Simulation summary

chalcopyrite BeGeAs$_2$ | r2SCAN | formation energy: -0.25 eV per atom
Sc$_3$Pd$_2$Cu (P4/mmm) | LDA | formation energy: -0.70 eV per atom
TiWSi2O8 (Imm2) | rVV10 (remark: doubtful: it includes the strain energy of another functional's geometry) | formation energy: -2.56 eV per atom
MgGe$_2$ (R$\bar{3}$m) | r2SCAN | formation energy: -0.05 eV per atom
Zn2Ga2O5 (R3m) | PBEsol | formation energy: -1.69 eV per atom
AgAu2Al (P63/mmc) | LDA | formation energy: -0.22 eV per atom
LaIrAl$_6$ (P4/mmm) | LDA | formation energy: -0.54 eV per atom
NaSe (P6$_3$/mmc) | PBEsol | formation energy: -0.80 eV per atom; vs lab value: formation enthalpy = -193.9 kJ/mol (reaction calorimetry in liquid ammonia)
Y2ZnIn3 (Cm) | HSE06 (remark: doubtful: it includes the strain energy of another functional's geometry) | formation energy: -0.53 eV per atom
NbPt$_2$Ge$_3$ (Pm) | r2SCAN | formation energy: -0.37 eV per atom
RaHfO$_3$ (Pm$\bar{3}$m) | PBEsol | formation energy: -3.35 eV per atom
ZnCdAl$_2$Cl$_8$ (P1) | r2SCAN+rVV10 | formation energy: -1.57 eV per atom
Ti$_2$ZrVGe$_2$ (P$\bar{4}$m2) | LDA | formation energy: -0.55 eV per atom
TaTi5Rh2 (P-4m2) | r2SCAN+SOC (remark: doubtful: it includes the strain energy of another functional's geometry) | formation energy: -0.43 eV per atom
Ba2HfPtO6 (Fm-3m) | WC (remark: doubtful: it includes the strain energy of another functional's geometry) | formation energy: -2.51 eV per atom
Nd3SrN (Pm-3m) | PBEsol | formation energy: -0.35 eV per atom
KLu2FeSe6 (R-3) | HSE06 | formation energy: -1.10 eV per atom
Sc$_3$HfSn$_2$C$_2$ (P3m1) | LDA | formation energy: -0.82 eV per atom
Sr$_4$Ag$_3$AuBi$_4$ (Cm) | r2SCAN | formation energy: -0.75 eV per atom
RuCu$_3$Ni$_2$ (P3m1) | r2SCAN | formation energy: 0.16 eV per atom
Sr$_2$ZnCd$_3$Pb$_2$Si$_2$ (C2) | SG4 | formation energy: -0.18 eV per atom
TiTa$_2$Si$_2$C$_5$ (P3m1) | LDA | formation energy: -0.05 eV per atom
Hg2Zn3S2Te3 (R3m) | r2SCAN | formation energy: -0.44 eV per atom
RuPt$_2$Zn (I$\bar{4}$m2) | PBEsol | formation energy: -0.10 eV per atom